Calculated properties

When NiIn2 intermetallic [Fm-3m, no. 225] is calculated with PBEsol+DMFT, the largest lasting moment of a d shell in the paramagnet is 0.039 μB, the largest instantaneous moment of a d shell is 0.943 μB and the mass enhancement of the quasiparticles is 1.147.
When HgCu2GeSe2Te2 [Fmm2, no. 42] ((010)-plane biaxial strain: +1.6%) is calculated with r2SCAN+SOC, the density of states within about 0.2 eV of the Fermi level is 0.073 states/eV per atom.
We ran PBEsol on the cobalt copper nitride Co3CuN [Pm-3m, no. 221] and found that its density of states within about 0.2 eV of the Fermi level is 1.309 states/eV per atom, its spin polarisation near the Fermi level is -65.29 %, its shear modulus (Hill average) is 105.9 GPa, its Young's modulus (Hill average) is 276.0 GPa, its elastic constant C11 is 441.8 GPa and its elastic constant C12 is 129.3 GPa.
We ran r2SCAN on Zn6S2TeSe3 [P1, no. 1] (+1.5% [001] uniaxial strain, lateral dimensions fixed) and found that its mean distance to the nearest neighbour is 2.403 Å, its shortest distance from Te to its first shell of neighbours is 2.598 Å and its longest distance from Te to its first shell of neighbours is 2.621 Å.
We ran vdW-DF3-opt1 on Ti2Ru3PtAl2 intermetallic [I-4m2, no. 119] and found that its formation energy is -0.89 eV per atom.
We ran PBEsol on HfAu2Cs2Se3S [P1, no. 1] (remark: without LO-TO splitting) and found that its highest zone-center phonon is 342 cm⁻¹.
When the titanium vanadium molybdenum carbide Ti4VMo3C4 [R3m, no. 160] is calculated with r2SCAN+SOC, the density of states within about 0.4 eV of the Fermi level is 0.767 states/eV per atom.
We ran HSE06 on Zn2MgSeTe2 [P3m1, no. 156] and found that its calculated band gap is 1.70 eV.
Experimentally, unstrained TeO2 (alpha-TeO2 (paratellurite), P41212) has a smallest direct gap of 3.79 eV (powder, diffuse reflectance spectroscopy). We ran AM05 on paratellurite (tellurium(IV) oxide) (uniaxially strained by -1.2% along [100]) and found that its calculated smallest direct gap is 2.966 eV.
We ran LDA on Ti2Ir3Ga intermetallic [P4/mmm, no. 123] and found that its formation energy is -0.74 eV per atom.
We ran WC on Lu2CN2O2 [P6_3/mmc, no. 194] and found that its electron effective mass is 0.66 electron masses.
When RhCu5 intermetallic [P4/mmm, no. 123] is calculated with PBEsol, the volume is 11.8 Å³ per atom.
When the iridium germanide IrGe2 [Pnnm, no. 58] is calculated with PET-OMat-S (machine-learned potential) (remark: without LO-TO splitting), the highest zone-center phonon is 258 cm⁻¹.
When PbHfO3 (Pbam) is measured, the volume is 14.10 Å³/atom (100 K, diffraction). When PbHfO3 [R3c] is calculated with vdW-DF-C09, the volume is 13.9 Å³ per atom.
Measurements on Ti3Sb (Pm-3n) find a volume of 17.76 Å³/atom (diffraction). We ran LDA on the titanium antimonide Ti3Sb [Pm-3m, no. 221] and found that its volume is 16.9 Å³ per atom.
Experiment gives unstrained Ba2ZrO4 (I4/mmm) a volume of 17.16 Å³/atom (diffraction). We ran PBEsol on Ruddlesden-Popper Ba2ZrO4 [I4/mmm] (-1.5% biaxial strain in the (001) plane) and found that its volume is 16.2 Å³ per atom.